Crystal & Space group & System & lab value & Theory & Remark & Result \\
\hline
SnSSe(110) slab & Imma & 10.6 Å thin film & - & PET-MAD-S 1.6 (machine-learned potential) & - & specific surface energy 0.36 J m⁻² \\
InBr & Cmcm & (010) surface, 18.1 Å film & bulk InBr (Cmcm): smallest direct gap = 2.33 eV (2 K, polarised reflection) & PBE & - & computed smallest valence-to-conduction band gap at the same k-point 1.754 eV \\
Ta5NbC6 & P2/m & Hf replacing Ta (site 3 of 3), 1-in-10 replacement & - & PBE & - & N(E) within ~0.4 eV of E_F 0.315 states/eV per atom \\
In2AlAsSb2(11-20) slab & P3m1 & 4.5 Å thin film & - & PBEsol & - & conduction band minimum below the vacuum level 3.57 eV \\
CaAl2Si2(11-20) slab & P-3m1 & 4.1 Å thin film & - & PBE+D4 & doubtful: it includes the strain energy of another functional's geometry & specific surface energy 1.05 J m⁻² \\
MoAlGe & P3212 & Sb replacing Ge, 1-in-9 replacement & - & revTPSS & doubtful: it includes the strain energy of another functional's geometry & ΔE_sub 0.61 eV \\
MgZnO2 & R-3m & F replacing O, 1-in-14 replacement & - & LAK & doubtful: it includes the strain energy of another functional's geometry & ΔE_sub 1.45 eV \\
CdZn5Se6 & P3m1 & - & CdZn5Se6 (alloy, F-43m): band gap = 2.43 eV (295 K, free-exciton photoluminescence) & HSE03 & - & computed bandgap energy 1.99 eV \\
RbVCl3 & P63/mmc & S replacing Cl, 16.7% S doping & - & PBE & - & a 7.163 Å; cell parameter along the c axis 6.002 Å; average bond length at the dopant site (2 nearest neighbors) 2.341 Å; relative change in volume per atom -2.598 % \\
MnCoF4 & Cmm2 & - & - & PBE+U & - & computed gap between the highest occupied and lowest unoccupied levels 2.865 eV \\
Na2TaNbO6 & R3 & - & - & PBEsol & doubtful & hole effective mass (harmonic mean over directions) 4.707 m_e \\
PdAu(100) slab & P4/nmm & 7.2 Å thin film & - & r2SCAN & - & work function Φ 4.98 eV \\
Rb2TaNbO6 & I4mm & - & - & PBE & doubtful & electron band mass 0.51 m_e \\
InSn3 & Fm-3m & - & - & LDA & - & computed bandgap energy 0.00 eV \\
PdAuSn8(010) slab & C222 & 17.6 Å thin film & - & PBE & doubtful & N(E) within ~0.2 eV of E_F 0.471 states/eV per atom \\
WSeTe & P-3m1 & ultrathin sheet, layer count 2 & - & HSE06@PBE & - & computed bandgap energy 1.36 eV \\